DFT results

GGA-PBEsol gives tetragonal plutonium germanide (Pu₃Ge) [P4mm] a volume of 20.6 Å³ per atom.
r²SCAN gives monoclinic ordered SnS₀.₅Se₀.₁₂₅Te₀.₃₇₅ [C2/m] a volume of 27.6 Å³ per atom.
r²SCAN gives tetragonal CuAgB₂Se₄ [I4̄] (+0.5% biaxial strain in the (001) plane) a volume of 18.1 Å³ per atom.
DFT-LDA gives half-Heusler NiMnSb [F4̄3m] a volume of 15.8 Å³ per atom. Measurements on NiMnSb (F-43m) find a volume of 17.29 Å³/atom (diffraction).
r²SCAN gives Ag2CoSnS4 [I-4] (-1% biaxial strain in the (001) plane) a volume of 22.4 Å³ per atom.
WC predicts that orthorhombic cesium copper zirconium telluride (Cs₂Cu₂ZrTe₄) [C222] (-1.5% biaxial strain in the (001) plane) has a volume of 31.0 Å³ per atom.
r2SCAN+D3(BJ) predicts that 1T-tin diselenide [P3̄m1] has a volume of 26.3 Å³ per atom. Experiment gives it a volume of 25.64 Å³/atom (diffraction).
HSE predicts that trigonal cesium yttrium scandium selenide (Cs₂YScSe₄) [P3̄m1] (+3.6% biaxial strain in the (11-20) plane) has a volume of 32.4 Å³ per atom.